Simulation summary

r2SCAN gives wolframite-type NiMoO4 (+1.2% axial strain in the [100] direction) (remark: not the ground state) a maximum site-projected spin moment of 1.653 μB, an energy difference ΔE with respect to the unstrained lattice of 0.760 meV per atom and a σ_uniaxial (tensile > 0) of 1.946 GPa. In experiments on unstrained NiMoO4 (C2/m), the ordered moment is 1.45 μB (for Ni, 1.5 K, neutron powder diffraction).
PBEsol gives CaMnF6 [R-3] (+1.5% (0001) biaxial strain, out-of-plane dimension fixed) a maximum site-projected spin moment of 2.477 μB, an energy difference ΔE with respect to the unstrained lattice of 0.305 meV per atom and a mean biaxial stress (tension positive) of 0.215 GPa.